Simulation summary

Task: estimate the HSE03+SOC result for the (110) Nb₄Ru surface [C2/m] (12.7 Å thick).
Answer: computed Eg 0.00 eV

Task: estimate the PBEsol+DMFT result for K2NbCl6 [P-3m1].
Answer: computed Eg 0.00 eV

Task: estimate the HSE03 result for the (110) Nb₅Se₄ surface [I4/m] (20.9 Å thick).
Answer: computed Eg 0.00 eV
Experiment gives bulk Nb5Se4 (I4/m) a band gap of 0 eV (a metal, no gap).

Q: What does HISS give for Nb₃SiN [Cmcm]?
A: The computed Eg is 0.00 eV.

Q: What does HISS give for HfTiCu [I4mm]?
A: The computed Eg is 0.00 eV.

Q: What does DFT-PBEsol give for the (100) Co₂NiCu surface [I4̄m2] (5.3 Å thick)?
A: The computed Eg is 0.00 eV.

Task: estimate the HSE06+D3 result for a sheet of ZrSe2 [R-3m] (2 layers).
Answer: computed Eg 1.07 eV
Experimentally, ZrSe2 (P-3m1) has a band gap of 1.1 eV (film, doped, 1 layer, 300 K, ARPES).

Task: estimate the r²SCAN50 result for CsSnBiI₆ [P3̄1c].
Answer: computed Eg 4.94 eV

Task: estimate the DFT-HSE06 result for RbTeS₂ [P1].
Answer: computed Eg 2.14 eV

Q: What does DFT-HSE06 give for the (100) surface of RuNiCuAl2 [I4mm] (8.9 Å film)?
A: The computed Eg is 0.00 eV.

Q: What does DFT-r2SCAN give for the (010) Ti₃MoSi₄ surface [Cmc2₁] (9.9 Å thick)?
A: The computed Eg is 0.00 eV.

Q: What does DFT-HSE06 give for the (110) ordered Ba₀.₅Ca₀.₅Au surface [P4/mmm] (10.6 Å thick)?
A: The computed Eg is 0.00 eV.

Task: estimate the DFT-HSE06 result for the (100) TlFeS₂ surface [C2/m] (15.1 Å thick) (remark: not the ground state; doubtful).
Answer: computed Eg 0.00 eV

Q: What does DFT-HSE06 give for Fe₂PdMn₂Co₄ [C2/m]?
A: The computed Eg is 0.00 eV.

Task: estimate the DFT-PBEsol result for the (110) surface of HfZr2Ti2N5 [I4mm] (8.9 Å film).
Answer: computed Eg 0.00 eV

Task: estimate the DFT-PBEsol result for Cs₂RuCl₄Br₂ [I4/mmm].
Answer: computed Eg 0.00 eV

Q: What does HSE03+SOC give for the (112̄0) ordered Ga₀.₂₅Al₀.₇₅P₀.₂₅Sb₀.₇₅ surface [R3m] (10.6 Å thick)?
A: The computed Eg is 0.95 eV.

Task: estimate the DFT-r2SCAN result for the (101) Pt₄Pd₅Ge₄ surface [I4/m] (11.1 Å thick).
Answer: computed Eg 0.00 eV

Task: estimate the rVV10 result for a 2D sheet of CaI₂ [R3̄m] (2L).
Answer: computed Eg 3.55 eV
Measurements on bulk CaI2 (P-3m1) find a band gap of 6.0 eV.

Task: estimate the DFT-r2SCAN result for ordered Mo₀.₅W₁.₅S₃ [Pm].
Answer: computed Eg 0.00 eV

Task: estimate the r²SCAN+D3(BJ) result for a 2D sheet of ordered WS₀.₅Te₁.₅ [Pm] (1L).
Answer: computed Eg 0.00 eV

Task: estimate the DFT-HSE06 result for the (010) RhAsTe surface [Pca2₁] (12.3 Å thick).
Answer: computed Eg 0.78 eV

Q: What does HISS give for the (010) ScZr₅N₆ surface [C2/m] (14.5 Å thick)?
A: The computed Eg is 0.00 eV.

Q: What does HISS give for the (112̄0) ordered Mg₀.₄Cd₀.₆S₀.₈Te₀.₂ surface [R3m] (8.3 Å thick)?
A: The computed Eg is 2.86 eV.